TiHf2S4Se2 in P3m1; vdW-DF-C09; computed band gap: 0.16 eV
HgCN2 in I-42d; PBEsol (remark: doubtful); mean distance from the Hg site to its 4 nearest neighbours: 2.356 Å
MgCu2Se2 in P-3m1; GAM; bulk modulus: 51 GPa
Al3AsSb2 in Pmm2, at the lattice parameters of Ga3AsSb2; HSE06; computed smallest direct gap: 1.335 eV
Ag4Si in I-42m; HSE06; computed band gap: 0.00 eV
zinc-blende SiGe; r2SCANh; computed smallest direct gap: 2.771 eV
delafossite AlAgO2 in R-3m; r2SCAN0; computed smallest direct gap: 5.237 eV
Al3IrWTi in Amm2; SevenNet-0 (machine-learned potential); volume: 15.3 Å³/atom
InLiRbCsH6 in P3m1; r2SCAN+SOC; hole mass (harmonic mean over directions): 0.875 m_e
SnAg2Ni2Sb in P4mm; HSE06 (remark: doubtful); density of states within about 0.2 eV of the Fermi level: 0.375 states/eV per atom
Mg3HgS2Se2 in Pmm2; r2SCAN; energy of formation: -1.22 eV/atom
TiHfSi in I4/mmm; r2SCAN; density: 8.252 g/cm³; mean distance to the nearest neighbour: 2.689 Å; lattice constant a: 3.746 Å; lattice constant c: 14.60 Å; shortest distance from Ti to another atom: 2.649 Å
HgNa2Br2I2 in P1; evGW@r2SCAN; computed band gap: 5.45 eV
GeSi7 in P3m1; r2SCAN; lattice constant a: 3.848 Å; lattice constant c: 12.72 Å; density: 2.740 g/cm³; mean distance to the nearest neighbour: 2.361 Å; shortest distance from Ge to its first shell of neighbours: 2.375 Å; longest distance from Ge to its first shell of neighbours: 2.412 Å
TiRb2Br4Cl2 in I4/mmm; HSE06 (remark: doubtful: it includes the strain energy of another functional's geometry); energy of mixing from Rb2TiBr6 and Rb2TiCl6 in the Fm-3m structure: 1.411 meV/atom
YCaPS in R3m; PET-OMAD-S (machine-learned potential) (remark: without LO-TO splitting); top optical phonon: 297 cm-1
A15 PtCr3; MS-B86bl; density of states within about 0.2 eV of the Fermi level: 1.447 states/eV per atom
ZnSnSb2 in I-42d; r2SCAN; highest zone-centre vibration of the computed cell: 199.6 cm⁻¹
rhombohedral AlLaO3 in R-3c; HSE06; computed smallest direct gap: 5.374 eV; vs experiment: band gap 5.6 eV (single crystal, optical measurement)
SnCdZn2Pd4 in P4/mmm; r2SCAN; volume: 15.7 Å³/atom
Sn2TeSe6 in C2/m; r2SCAN+rVV10; hole mass (harmonic mean over directions): 0.522 m_e
Pt2NbAl in P4/mmm; r2SCAN; computed band gap: 0.00 eV
Ga4Sr3BaSi4 in P-6m2; GAM; energy of formation: -0.16 eV/atom
Ta3Si4 in I4/mmm; rVV10; energy of formation: -0.23 eV/atom